formula	symmetry	system	method	calculated Eg [eV]	experimental value
HfMoSi	P3m1	-	DFT-PBEsol	0.00	-
alumina	R3m	ε = +1.5% along [11-20], all other strain components zero	HSE06@PBE	5.59	unstrained Al2O3 (α (corundum), R-3c): band gap 9.0 eV (approximate value)
MgZn2O3	P3m1	-	GW (G₀W₀@PBE)	2.94	MgZn2O3 (alloy, P63mc): band gap 3.99 eV (film, optical transmission)
Sr2Co2O5	P4/mmm	magnetic moments reversed on every other (100) plane	DFT-PBEsol	0.00	-